Compound  Space group  Theory  Result  experimental value
TaSn2  P6222  r2SCAN  total magnetic moment per atom 0.00 μB per atom  -
ThZr2Pd  Cmcm  r2SCAN  enthalpy of formation -0.32 eV/atom  -
Bi2GaAsTe6  R3  r²SCAN+rVV10  density ρ 6.52 g/cm^3; ΔE vs. competing phases 20 meV per atom; energy of cohesion 2.84 eV/atom  -
ramsdellite-type titanium(IV) oxide  -  B3LYP  V/N 11.7 Å^3/atom  volume = 11.43 Å³/atom (diffraction)